Calculated properties

compound, symmetry, experiment, method, volume [Å³ per atom]
Zr5Sb3, P63/mcm, -, r²SCAN, 22.6
Ti6MoGe, R-3m, -, r²SCAN, 16.4
LiHgGaF6, P-31c, -, r²SCAN, 11.6
KAu(IO3)4, C2, -, r²SCAN, 16.3
Ba(N3)Cl, P21/m, -, r2SCAN+rVV10, 19.0
Ba2Sr3Zn7, P-62m, -, r²SCAN, 30.5
ScRuSb, I4/mmm, -, GGA-PBEsol, 19.4
BaCu2O2, I41/amd, volume = 16.48 Å³/atom (diffraction), HSE, 16.6
Ba2MgCl6, P-62m, -, r2SCAN+rVV10, 25.0
Li3HgCd2Sb3, I-4m2, -, r2SCANh, 24.7
BaNiO2, Cmcm, volume = 15.58 Å³/atom (diffraction), r²SCAN, 15.7
Y2Ni2In, Cmmm, -, r²SCAN, 20.3
Os2Pt, R-3m, -, r²SCAN, 14.4
TbTe, P63/mmc, TbTe (Fm-3m): volume = 28.89 Å³/atom (diffraction), r²SCAN, 29.8
SrPdCl6, R-3m, -, r2SCAN+rVV10, 24.7
CsAlAs2, P42/mnm, -, r2SCAN+rVV10, 29.4